DFT results

tetragonal La<sub>2</sub>Sb (space group I4/mmm) | revTPSS | average volume per atom 32.0 A^3/atom; vs measured: volume 32.32 Å³/atom (diffraction)
monoclinic Cd<sub>4</sub>GeSiO<sub>8</sub> (space group P2/m), constrained to the Cd<sub>4</sub>SnSiO<sub>8</sub> lattice | HSE06@PBE | calculated VBM–CBM gap 1.98 eV
monoclinic Cu<sub>4</sub>Sb<sub>4</sub>Se<sub>3</sub>STe<sub>4</sub> (space group Pm), -3% equibiaxial strain in (001), other strain components zero | MACE-MPA-0+D3(BJ) (machine-learned potential) | strain energy E<sub>s</sub> 14.81 meV/atom | average of the two in-plane principal stresses (tension taken as positive) -3.447 GPa
cubic TlYbF<sub>3</sub> (space group Pm-3m) | r²SCAN+rVV10 (remark: 4f levels left out) | calculated VBM–CBM gap 4.76 eV
tetragonal Ba<sub>2</sub>Ca<sub>4</sub>TiO<sub>8</sub> (space group I4/mmm) | r2SCAN | formation energy from the elements -3.04 eV per atom
Na2CuF4 (space group P21/c), +1.2% biaxial strain in the (010) plane | HSE06 | calculated VBM–CBM gap 4.88 eV
cubic MnIrCoPb (space group F-43m) | PET-OMat-S (machine-learned potential) | formation energy from the elements 0.23 eV per atom
monoclinic Li<sub>2</sub>MgSiS<sub>2</sub>Te<sub>2</sub> (space group C2) | r2SCAN | compression modulus 37 GPa
hexagonal tungsten(VI) oxide (space group P6/mmm) | DD-PBE0 | calculated lowest direct bandgap 2.286 eV; vs measured: WO3 (P21/c): smallest direct gap 3.5 eV (direct optical gap, photoelectrochemical)
CaMgAl4 (space group F-43m) | MACE-MPA-0 (machine-learned potential) | average volume per atom 20.1 A^3/atom
orthorhombic Ru<sub>3</sub>Al<sub>2</sub>Si (space group Cmmm), +4.5% equibiaxial strain in (100), other strain components zero | r2SCAN | electronic density of states near the Fermi level (within about 0.2 eV) 0.619 states/eV per atom | strain energy E<sub>s</sub> 81.23 meV/atom | average of the two in-plane principal stresses (tension taken as positive) 20.20 GPa
rhombohedral CuCo<sub>2</sub>IO<sub>6</sub> (space group R3) | BEEF-vdW | total magnetic moment per atom 0.40 μB per atom
monoclinic Cu<sub>2</sub>HfTe<sub>3</sub> (space group P2<sub>1</sub>/m) | HSE12s | calculated VBM–CBM gap 0.47 eV
cubic Li<sub>2</sub>PtH<sub>6</sub> (lithium hexahydridoplatinate(IV)) (space group Fm-3m), +2% uniaxial strain parallel to [110] | MACE-MPA-0+D3(BJ) (machine-learned potential) | strain energy E<sub>s</sub> 0.611 meV/atom | applied uniaxial stress (σ > 0 for tension) 1.187 GPa
β-TaNO | HSE06 | calculated VBM–CBM gap 3.16 eV; vs measured: optical gap 2.4 eV (at an unstated temperature, by diffuse reflectance)
orthorhombic Hf<sub>11</sub>Ru (space group Immm), (010) plane strained biaxially by -3.6% | r2SCAN | average volume per atom 20.8 A^3/atom
tetragonal LaRu<sub>2</sub>GeSi (space group I4mm) | PBEsol+DMFT | maximum PM-phase persistent d-shell moment 0.032 Bohr magnetons | largest instantaneous d-electron local moment 1.452 Bohr magnetons | quasi-particle mass in units of the bare band mass 1.083
triclinic C<sub>7</sub>H<sub>7</sub>N<sub>5</sub>O<sub>2</sub>S (space group P-1), under 6 GPa | HSE06+D3(BJ) | calculated lowest direct bandgap 4.420 eV
ScMnCl5 (space group C2/c), spins parallel | PBEsol+U | total magnetic moment per atom 0.71 μB per atom
RbNiO6I (space group P312), at 6 GPa | LDA | electron effective mass m* 1.75 m₀
triclinic C<sub>2</sub>H<sub>6</sub>N<sub>10</sub>S<sub>2</sub> (space group P-1), under 6 GPa | DD-PBE0 | calculated VBM–CBM gap 3.45 eV
tetragonal Ti<sub>5</sub>Se<sub>4</sub> (space group I4/m), under 7.5 GPa | HSE06 | calculated VBM–CBM gap 0.00 eV
triclinic C<sub>4</sub>H<sub>4</sub>O<sub>2</sub> (space group P-1), under 2 GPa | rVV10 (remark: doubtful) | electron effective mass m* 2.82 m₀
Co4PtPd2Ni3 (space group P4mm) | PBEsol | calculated density 11.47 g/cc | average distance from each atom to its closest neighbor 2.486 angstrom | lattice constant a 2.582 angstrom | unit-cell parameter c 17.80 angstrom | average distance from the Co site to its 12 nearest neighbors 2.534 angstrom
tetragonal Ti<sub>5</sub>ZnSi<sub>2</sub> (space group I4/mmm) | PET-OMAD-S (machine-learned potential) | average volume per atom 14.8 A^3/atom
hexagonal Ti<sub>5</sub>Pb<sub>3</sub> (space group P6<sub>3</sub>/mcm) | SOGGA | electronic density of states near the Fermi level (within about 0.4 eV) 1.020 states/eV per atom
trigonal TaZr<sub>2</sub>S<sub>2</sub>Se<sub>4</sub> (space group P3m1) | SevenNet-l3i5 (machine-learned potential) (remark: doubtful: it includes the strain energy of another functional's geometry) | formation energy from the elements -1.09 eV per atom
tetragonal PbSn<sub>4</sub>S<sub>2</sub>Te<sub>3</sub> (space group I4/mmm) | PET-MAD-S 1.6 (machine-learned potential) | formation energy from the elements -0.32 eV per atom
tetragonal SbGaO<sub>2</sub>S (space group P4mm) | r2SCAN | average volume per atom 15.5 A^3/atom
C6H4ClN3 (space group P-1), at 0.5 GPa | r²SCAN+D3(BJ) | d<sub>max</sub> from N to its first coordination shell 1.396 angstrom | volume change -3.236 %
A15 V<sub>3</sub>Pt, under 6 GPa | MEAM (force field) | average volume per atom 13.7 A^3/atom; vs measured: V3Pt (Pm-3n) at ambient pressure: volume 13.89 Å³/atom (diffraction)
monoclinic AgBi<sub>2</sub>F<sub>8</sub> (space group C2/m), under 20 GPa | PET-MAD-S 1.6 (machine-learned potential) | average volume per atom 10.9 A^3/atom